PBE predicts that A15 GaNb3 (No. 223) has an electronic density of states near the Fermi level (within about 0.2 eV) of 1.535 states/eV per atom.
Experimentally, SnMg2 (Fm-3m) has a shear modulus of 34.2 GPa (Voigt average from measured stiffnesses), a C11 of 82.4 GPa (sound velocities), a C12 of 20.8 GPa (sound velocities) and a C44 of 36.6 GPa (sound velocities). PBEsol gives antifluorite SnMg2 an electronic density of states near the Fermi level (within about 0.2 eV) of 0.080 states/eV per atom, a Voigt–Reuss–Hill shear modulus of 28.81 GPa, an aggregate Young's modulus Y (VRH) of 70.94 GPa, an elastic modulus C11 of 76.71 GPa, an elastic modulus C12 of 27.62 GPa and an elastic modulus C44 of 32.06 GPa.
PBEsol predicts that CuW (No. 129) has an electronic density of states near the Fermi level (within about 0.2 eV) of 0.541 states/eV per atom, an average band velocity magnitude at EF of 3.934 10⁵ m/s, a Voigt–Reuss–Hill shear modulus of 69.97 GPa, an aggregate Young's modulus Y (VRH) of 190.3 GPa, an elastic modulus C11 of 304.7 GPa and an elastic modulus C12 of 225.3 GPa.
r2SCAN gives KSn (Cmcm) an electronic density of states near the Fermi level (within about 0.2 eV) of 0.450 states/eV per atom, a direction-averaged Drude plasma frequency of 2.482 eV and a direction-averaged ρλ of 39.80 10⁻¹⁶ Ω m².
r2SCAN gives hcp Lu ((0001) in-plane biaxial strain of +3%, no out-of-plane cell relaxation) an electronic density of states near the Fermi level (within about 0.2 eV) of 1.686 states/eV per atom, an average band velocity magnitude at EF of 2.974 10⁵ m/s, a direction-averaged Drude plasma frequency of 3.941 eV, a free-carrier plasma energy in the ab plane of 3.396 eV, a bare c-axis plasma frequency ωp,c of 4.852 eV and a direction-averaged ρλ of 10.61 10⁻¹⁶ Ω m².
PBEsol gives AlPN2 (No. 115) an electronic density of states near the Fermi level (within about 0.2 eV) of 0.225 states/eV per atom.
PBEsol gives A15 SnNb3 (No. 223) an electronic density of states near the Fermi level (within about 0.2 eV) of 1.423 states/eV per atom.
r2SCAN gives Mo2CAl (No. 187) (in the Mo2CSi lattice) an electronic density of states near the Fermi level (within about 0.2 eV) of 0.515 states/eV per atom, an average band velocity magnitude at EF of 3.749 10⁵ m/s, a direction-averaged Drude plasma frequency of 4.374 eV, a free-carrier plasma energy in the ab plane of 4.978 eV, a bare c-axis plasma frequency ωp,c of 2.801 eV and a direction-averaged ρλ of 11.14 10⁻¹⁶ Ω m².